MgSn5O6 (Pm), 2.5 GPa by r²SCAN+D3(BJ) → volume 16.9 Å³/atom
Cs2AuTlI6 (P4/mmm), 4 GPa by r2SCAN → volume 37.8 Å³/atom
hexagonal Mg2Ni (P6222) by LDA → volume 16.0 Å³/atom; vs expt.: volume 17.17 Å³/atom (diffraction)
GeSi3 (Pmm2), 4 GPa by GFN1-xTB (tight binding) → volume 21.6 Å³/atom
CdCl2 (R-3m), ε_biax = +1% in the (0001) plane by PBE+D3(BJ) → volume 25.4 Å³/atom; vs expt.: unstrained CdCl2 (R-3m): volume 24.94 Å³/atom (diffraction)
CaH2 (Fm-3m) by PET-MAD-S 1.6 (machine-learned potential) → volume 13.0 Å³/atom; vs expt.: CaH2 (Pnma): volume 12.23 Å³/atom (293 K, diffraction)
Fe2In (Cmmm) by PBEsol (remark: not the ground state) → volume 14.0 Å³/atom
δ-WN, -0.75% uniaxial strain parallel to [11-20] by MACE-MPA-0 (machine-learned potential) → volume 9.8 Å³/atom; vs expt.: unstrained WN (P-6m2): volume 10.23 Å³/atom (diffraction)
Cd4HgTe5 (Imm2) by PBEsol → volume 34.2 Å³/atom
CrMoB8 (C2/m), ε_biax = +2% in the (010) plane by PBEsol → volume 8.1 Å³/atom
Zn3STe2 (I-4m2) by Stillinger-Weber (force field) → volume 25.5 Å³/atom
pyrite-type PtSb2 (Pa-3), +2% biaxial strain in the (001) plane by PET-OMat-S (machine-learned potential) → volume 24.0 Å³/atom; vs expt.: unstrained PtSb2 (Pa-3): volume 22.28 Å³/atom (diffraction)
InAlPAs (R3m), ε_biax = +1% in the (10-10) plane by PET-MAD-S 1.6 (machine-learned potential) → volume 24.6 Å³/atom
CoIrNiSi6 (P3m1) by PBEsol → volume 13.6 Å³/atom
LiF (Fm-3m), at 6 GPa by PBE+D4 → volume 7.8 Å³/atom; vs expt.: LiF (Fm-3m) at ambient pressure: volume 8.17 Å³/atom (diffraction)
MoAl (P-6m2) by LDA → volume 15.0 Å³/atom
rock-salt AgBr (Fm-3m), ε_biax = +1% in the (111) plane by PET-MAD-S 1.6+D3(BJ) (machine-learned potential) → volume 23.8 Å³/atom; vs expt.: unstrained AgBr (Fm-3m): volume 24.07 Å³/atom (diffraction)
Zr4HfO10 (R-3m) by PBEsol → volume 10.8 Å³/atom
KYIn2Sb2 (Pmm2), 3 GPa by PET-OMat-S (machine-learned potential) (remark: doubtful: it relaxed to a cell whose proportions differ from the given one's by over 8%) → volume 27.8 Å³/atom
fluorite CaF2, +1% uniaxial strain parallel to [001] by revPBE+D3(BJ) → volume 14.1 Å³/atom; vs expt.: unstrained CaF2 (Fm-3m): volume 13.59 Å³/atom (diffraction)
SrTiO3 (P4/mbm), ε_biax = +1.6% in the (110) plane by PBEsol → volume 12.1 Å³/atom; vs expt.: unstrained SrTiO3 (Pm-3m): volume 11.91 Å³/atom (diffraction)
Ge4S2SeTe (I-4m2), 4 GPa by LDA → volume 19.9 Å³/atom
CuPbO2 (P4mm), at 3 GPa by PBEsol → volume 13.6 Å³/atom
CoSi2 (I4/mmm) by MACE-MPA-0 (machine-learned potential) → volume 11.6 Å³/atom; vs expt.: CoSi2 (Fm-3m): volume 12.87 Å³/atom (diffraction)